Simulation summary

The (001) surface of Nb8Fe [Fmmm] (no spin) was studied in r2SCAN, where its electron work function equals 4.59 eV.
Within r²SCAN, from the Fermi surface, tungsten digermanide (WGe$_2$) [No. 139] is found to have a direction-averaged plasma frequency of 2.91 eV.
Within r2SCAN, ordered V$_5$Ge$_{1.5}$Si$_{1.5}$ [No. 42] (remark: the magnetic order is undecided) is found to have a magnetic moment of 0.00 μB/atom.
Fe$_{13}$Si$_3$ [No. 221] was studied in r2SCAN, where its magnetic moment equals 1.95 μB/atom.
Within r2SCAN, HfTa$_4$B$_6$ [No. 65] is found to have an energy width of the hyperbolic regime of 0.00 eV, a chroma C* of 6, a L* value of 77, an a* (CIE 1976 L*a*b*) of 1, a b* color value (+ yellow, − blue) of 6 and a smallest principal plasma frequency ħω_p of 4.05 eV.
Within r2SCAN, the (01$\bar{1}$5) surface plane of La$_2$Pt$_3$Ge [No. 166] is found to have an electron work function of 2.76 eV.
Within vdW-DF-cx, InGeTe [R-3m] is found to have a magnetic moment of 0.00 μB/atom.
Within r2SCAN, NiGeF$_6$ [No. 148] is found to have a largest atomic magnetic moment of 1.74 μB, a saturation magnetisation μ_0M_s of 0.00 T and a magnetic energy difference ΔE = E$_{other}$ − E$_{FM}$ (lowest-energy other order) of -1 meV per magnetic atom.
Mg5ZnO6 [C2/m] was studied in r2SCAN, where its clamped-ion permittivity ε$_∞$ computed with the r2SCAN functional equals 3.23.
hollandite-type KTi4O8 was studied in r2SCAN (remark: the magnetic order is undecided), where its magnetic moment equals 0.08 μB/atom.
Li2Tl2GeTe4 [Ibam] was studied in HSE06, where its calculated direct band gap equals 1.29 eV.
KLa$_2$NbO$_6$ [No. 12] was studied in HSE06, where its magnetic moment equals 0.00 μB/atom.
LuYO$_2$(O$_2$) [No. 156] was studied in r²SCAN+rVV10, where its calculated band gap E$_g$ equals 3.41 eV.
SrLaZnRuO6 [F-43m] was studied in r2SCAN, where its mean atomic volume equals 12.3 Å³ per atom.
Sr$_2$GdBiO$_6$ [No. 14] was studied in r2SCAN, where its mean atomic volume equals 15.1 Å³ per atom.
Within the bands' velocities (r²SCAN, with PBEsol's spin-orbit correction), Ba2Au3Si [Imm2] (spin-orbit: if heavy) is found to have a plasma frequency (r2SCAN, with any SOC correction) of 2.70 eV.
YIn7 [Fm-3m] was studied in linear response in r²SCAN, where its electron-phonon coupling strength from r²SCAN with any correction for spin-orbit interaction equals 0.86.
PbSi$_3$Te$_4$ [No. 221] was studied in r²SCAN+rVV10, where its magnetic moment equals 0.00 μB/atom.
MgZn$_2$S$_3$ [No. 36] was studied in r2SCAN, where its r2SCAN electron-phonon coupling constant λ at a doping of 0.1 holes per atom equals 0.25, its logarithmic average frequency of the Eliashberg function α²F(ω) from r2SCAN with 0.1 doped holes per atom equals 13.0 meV, its anisotropic T$_c$ at a doping of 0.1 holes per atom (r2SCAN) equals 0.0 K and its superconducting T$_c$ at 0.1 holes/atom (r2SCAN) equals 0.0 K.
gamma-LiFeO2 [I41/amd] was studied in r2SCAN, where its calculated band gap E$_g$ equals 1.51 eV.
Ce$_6$NbO$_{12}$ [No. 148] was studied in r2SCAN (remark: the magnetic order is undecided), where its magnetic moment equals 0.26 μB/atom.
Within phonons at Γ and the response to a field (r²SCAN), BaMg$_2$P$_2$ [No. 164] is found to have a static relative permittivity supplied to AMSET of 14.2 and an effective polar optical phonon energy ħω_po of 34 meV.
MgRh$_3$O$_6$ [No. 10] was studied in r2SCAN, where its largest atomic magnetic moment equals 0.22 μB, its saturation magnetisation μ_0M_s equals 0.04 T and its abs((N_↑ − N_↓)/(N_↑ + N_↓)) at E$_F$ equals 79 %.
Within HSE06, Nd2SnTe [I41/amd] (remark: 4f levels left out) is found to have a calculated band gap E$_g$ of 0.00 eV.
HgCd$_2$Te$_3$ [No. 9] was studied in B3LYP, where its mean atomic volume equals 37.3 Å³ per atom.
barium nickel tetrafluoride (BaNiF$_4$) [No. 36] was studied in Boltzmann equation in r²SCAN+U (remark: without scattering by spins), where its r2SCAN+U Boltzmann-transport phonon thermal conductivity anisotropy factor (highest/lowest direction) at T = 300 K equals 1.67, its minimum over directions of the lattice thermal conductivity κ$_l$ at 300 K from Boltzmann transport using r2SCAN with a Hubbard U correction equals 1.16 W/(m·K) and its average lattice thermal conductivity at 300 K (r2SCAN+U) equals 1.57 W/(m·K).
Mg$_2$WO$_5$ [No. 63] was studied in r2SCAN, where its κ$_L$ along a at 300 K (BTE, r2SCAN) equals 5.19 W/(m·K), its lattice contribution to the thermal conductivity along b at 300 K (Boltzmann transport, r2SCAN meta-GGA) equals 2.31 W/(m·K), its lattice thermal conductivity along the c axis at 300 K (BTE, r2SCAN) equals 2.67 W/(m·K), its phonon mean free path at 50% cumulative lattice thermal conductivity at 300 K (BTE, r2SCAN) equals 8.4 nm, its directionally averaged lattice thermal conductivity κ$_l$ at 300 K for a monoisotopic composition (Peierls–Boltzmann equation, r2SCAN) equals 3.40 W/(m·K) and its four-phonon scattering rate of heat-carrying phonons normalized to their total rate at 300 K (Boltzmann equation, r2SCAN functional) equals 18.2 %.
As measured, HgLiPO4 (P-421m) has a volume of 12.14 Å³/atom (293 K, diffraction). Within r²SCANh, HgLiPO4 [Pnma, no. 62] is found to have a mean atomic volume of 11.9 Å³ per atom.
Within r²SCANh, Ag2HgGeSe4 [I-4] is found to have a calculated direct band gap of 0.81 eV, a calculated band gap with SOC of 0.74 eV, a theoretical density of 6.29 g/cc and an energy relative to competing phases of -2 meV/atom.
Within r2SCAN, MnSnF$_6$ [No. 148] (remark: without scattering by spins) is found to have a κ$_L$ along a at 300 K (BTE, r2SCAN) of 3.17 W/(m·K), a lattice contribution to the thermal conductivity along b at 300 K (Boltzmann transport, r2SCAN meta-GGA) of 3.17 W/(m·K), a lattice thermal conductivity along the c axis at 300 K (BTE, r2SCAN) of 4.37 W/(m·K), a directionally averaged lattice thermal conductivity κ$_l$ at 300 K for a monoisotopic composition (Peierls–Boltzmann equation, r2SCAN) of 3.57 W/(m·K) and a largest eigenvalue of κ$_{lat}$ (r2SCAN, phonon BTE, T = 300 K) of 4.37 W/(m·K).
LiEr4Ge4 [Pnma] was studied in a learned potential, at 300 K with vibrations, on a structure that the potential relaxed and DFT didn't, where its finite-temperature volume V at 300 K (MLIP, vibrations included) equals 21.73 Å³ per atom.
ordered GeTe$_{0.25}$Se$_{0.75}$ [No. 160] was studied in G₀W₀@r²SCAN, with spin-orbit coupling where it matters, averaged at 300 K, over all directions, where its average electron effective mass (G0W0) equals 0.229 m_0.